Computed values

Within HSE, Tl2SiSe3 [P-1] (remark: without LO-TO splitting) is found to have a highest-frequency Γ mode without LO–TO splitting of 465 cm-1.

CsGaS2 [No. 5] was studied in TASK, where its calculated lowest direct bandgap equals 4.829 eV.

Within HSE, BaCu2SnS3Se [No. 1] is found to have a maximum zone-centre phonon frequency ω_max of the modelled cell of 370.4 cm-1.

Within PET-OMAD-S (machine-learned potential), Al3BP4 [No. 8] is found to have a Hill shear modulus of 49.62 GPa, a polycrystalline Young's modulus (Hill) of 126.4 GPa, a maximum zone-centre phonon frequency ω_max of the modelled cell of 593.9 cm-1, an energy of mixing ΔE_mix (reference states: BP and AlP, both in space group P63mc) of 176.6 meV atom⁻¹, a ν (Hill average) of 0.274 and a Vickers hardness (empirical model) of 7.492 GPa.

trigonal Cs3Bi2Cl9 was studied in HSE, where its calculated band gap Eg equals 4.04 eV. Experimentally, Cs3Bi2Cl9 (Pnma) has an optical gap of 3.28 eV (spectroscopic ellipsometry).

Within rVV10, NiRe2O8 [No. 164] (remark: without LO-TO splitting) is found to have a highest-frequency Γ mode without LO–TO splitting of 980 cm-1.

Within GGA-PBEsol, Ir3Li [P4/mmm] (remark: doubtful) is found to have a D(E) averaged from about 0.2 eV below to about 0.2 eV above EF of 0.644 states/eV per atom.

CoPt5Ni2 [No. 139] was studied in PET-OMat-S (machine-learned potential), where its bulk modulus B equals 210 GPa.

Within GGA-PBEsol, V3PtGeSi3 [No. 99] is found to have an E_f of -0.25 eV/atom.

Within SevenNet-l3i5 (machine-learned potential), Rb3BrI2 [P-3m1] is found to have a bulk modulus B of 10 GPa.

NaZnSb [P-6m2] was studied in GGA-PBEsol, where its calculated band gap Eg equals 0.00 eV.

Within HSE, TiAl5 [R-3c] is found to have a calculated band gap Eg of 0.00 eV.